crystal	symmetry	case	method	remark	volume [Å^3/atom]	measured
cesium iridium fluoride (Cs2IrF5)	P4/mmm	-	r2SCAN+rVV10	-	21	-
ThTeF2	Pmmn	-	rSCAN	-	19	-
Ti3GaN2	P63/mmc	at 2.5 GPa	r²SCAN	-	12	-
Ta-Nb compound Ta5Nb	P-3m1	-	r²SCAN	-	18	-
La-Mg-Tb compound La3Mg4Tb	P4/mmm	-	GGA-PBEsol	-	29	-
ruthenium iron aluminum carbide (RuFe2AlC)	P4/mmm	spins parallel	DFT-LDA	doubtful	11	-
strontium niobium fluoride (SrNbF6)	Fm-3m	-	PET-OMat-S (machine-learned potential)	-	22	-
sodium calcium bromide (Na2CaBr4)	I4/mmm	-	GGA-PBEsol	-	34	-
magnesium zirconium trioxide	R-3	-	HSE	-	12	-
germanium(IV) oxide	Pbca	-	TPSS	-	10	GeO2 (P42/mnm): volume = 9.20 Å³/atom (diffraction)
K2Na2PoTe	P4/nmm	-	HSE	-	36	-
carbon dioxide	P4_2/mnm	at 2 GPa	r2SCAN+D3(BJ)	-	12	CO2 (Pa-3) at ambient pressure: volume = 14.82 Å³/atom (150 K, diffraction)